DFT results

Formula & Symmetry & System & Theory & Remark & Result & lab value \\
\hline
orthorhombic SrPtSn & Pnma, no. 62 & short axis b, intermediate axis a, long axis c & r²SCAN & - & cell length a 7.696 Å; lattice constant b 4.746 Å; c-axis lattice parameter 8.011 Å & a = 7.642, b = 4.707, c = 7.996 Å (powder X-ray diffraction, on the paper's own axes) \\
reaction CuO(Cp)* → Cu(Cp)* + O* on Cu(111) & - & - & rev-vdW-DF2 & this method missed its lab check; the saddle has no imaginary mode on a rigid slab & energy barrier for the surface reaction from the adsorbed initial state 0.29 eV & - \\